DFT results

Q: What does revTPSS give for NbV2Sn6 (space group C222)?
A: The net moment is 0.3 μB per atom.

Q: What does DFT (r2SCAN) give for YMnFeSi2 (space group F222) (at 6 GPa)?
A: The net moment is 0.6 μB per atom.

Q: What does MGGAC give for the molybdenum manganese boride MoMn₃B₄ (space group Pm, no. 6)?
A: The net moment is 0.9 μB per atom.

Q: What does DFT (r2SCAN) give for Fe₅Co₂Ni₅ intermetallic (space group C2/m, no. 12)?
A: The net moment is 1.8 μB per atom.

Q: What does DFT-LDA give for the manganese cobalt germanide Mn₂CoGe (space group P4/mmm, no. 123) (+1.5% biaxial strain in the (001) plane)?
A: The net moment is 1.4 μB per atom.
Experimentally, unstrained Mn2CoGe (F-43m) has a saturation moment per atom of 0.7475 μB (polycrystal, 5 K, SQUID).

Q: What does DFT (r2SCAN) give for chromium titanium aluminum carbide (space group P6₃/mmc, no. 194)?
A: The net moment is 0.6 μB per atom.

Q: What does DFT (r2SCAN) give for Nb₄W₂CoNi intermetallic (space group R3̄m, no. 166) (+1% biaxial strain in the (0001) plane)?
A: The net moment is 0.3 μB per atom.

Task: estimate the DFT-LDA result for the rubidium iron iodide RbFeI₃ (space group P6₃/mmc, no. 194) (spins parallel).
Answer: net moment 0.8 μB per atom

Task: estimate the PBEsol+SOC result for NaGdO2 (space group R-3m).
Answer: net moment 1.7 μB per atom

Task: estimate the AM05 result for UCuSn (space group P63/mmc) (+3% biaxial strain in the (0001) plane).
Answer: net moment 0.8 μB per atom

Task: estimate the DFT-LDA result for the copper molybdenum chloride Cu₂MoCl₆ (space group R3̄, no. 148).
Answer: net moment 0.2 μB per atom

Task: estimate the DFT (r2SCAN) result for ordered Hf₂Fe₂CuRhAl₀.₅In₁.₅ (space group Fmm2, no. 42) (+1% biaxial strain in the (001) plane) (remark: doubtful).
Answer: net moment 0.2 μB per atom

Q: What does DFT (r2SCAN) give for L21 TiCo₂Al (+3% uniaxial strain along [001])?
A: The net moment is 0.2 μB per atom.
Experimentally, unstrained TiCo2Al (Fm-3m) has a saturation moment per atom of 0.177 μB (at 4.2 or 5 K).

Q: What does WC give for Fe₄Ir intermetallic (space group I4/m, no. 87)?
A: The net moment is 2.0 μB per atom.

Task: estimate the MS2 result for NiPt intermetallic (space group Amm2, no. 38) (+1% uniaxial strain along [001]).
Answer: net moment 0.7 μB per atom
Measurements on unstrained NiPt (disordered, Fm-3m) find a saturation moment per atom of 0.25 μB (disordered, vibrating sample magnetometer).

Q: What does DFT (r2SCAN) give for MnPd intermetallic (space group P4/mmm, no. 123) (at 12 GPa) (remark: not the ground state; doubtful: it relaxed to a cell whose proportions differ from the given one's by over 8%)?
A: The net moment is 2.3 μB per atom.

Task: estimate the DFT (r2SCAN) result for Hf₂Ir₂CoNiAl₂ (space group P4̄m2, no. 115) (+2% uniaxial strain along [100], other dimensions held).
Answer: net moment 0.2 μB per atom

Q: What does optPBE-vdW give for Cr₃Hf₄ intermetallic (space group I4/mmm, no. 139)?
A: The net moment is 0.4 μB per atom.

Q: What does DFT (PBEsol) give for TiMo₃S₂Se₄Te₂ (space group P3m1, no. 156) (remark: doubtful: the smearing may have much effect on the result)?
A: The net moment is 0.0 μB per atom.

Q: What does hybrid DFT (HSE06) give for Gd3AlO (space group P-4m2)?
A: The net moment is 0.0 μB per atom.

Task: estimate the DFT (r2SCAN) result for NiZrGeAs (space group P4/nmm, no. 129) (+0.75% shear strain between [110] and [001]).
Answer: net moment 0.1 μB per atom

Task: estimate the DFT (PBEsol) result for lead iron tantalate (space group Pmm2, no. 25) (+1% uniaxial strain along [001]) (remark: not the ground state).
Answer: net moment 0.4 μB per atom

Task: estimate the DFT (PBEsol) result for the molybdenum manganese telluride MoMn₃Te₄ (space group P4̄3m, no. 215) (remark: doubtful).
Answer: net moment 1.2 μB per atom

Q: What does DFT (r2SCAN) give for CoNiAg intermetallic (space group P3m1, no. 156) (on the lattice of CoNiCu)?
A: The net moment is 0.8 μB per atom.